Al2SnTe4 [I4]
functional: r²SCAN
mean atomic volume: 33.2 Å^3/atom

Lu2Cu6ScIn3O12 [P-31m]
functional: r2SCANh
mean atomic volume: 13.7 Å^3/atom

M'-type yttrium tantalate
functional: r2SCANh
mean atomic volume: 12.2 Å^3/atom
experiment: volume 12.25 Å³/atom (diffraction)

Ba2C6N [P-3m1, #164]
functional: r²SCAN
mean atomic volume: 15.0 Å^3/atom

zinc nickel oxide Zn2Ni3O8 [R-3m, #166]
functional: r2SCAN+U
mean atomic volume: 9.9 Å^3/atom

Br2FSc [Immm, #71]
functional: vdW-DF-cx
mean atomic volume: 24.8 Å^3/atom

zirconium vanadium silicide Zr4VSi3 [I4/mcm, #140]
functional: r²SCAN
mean atomic volume: 18.1 Å^3/atom

scandium niobium nitride Sc3NbN4 [Pm-3m, #221]
functional: GGA-PBEsol
mean atomic volume: 10.8 Å^3/atom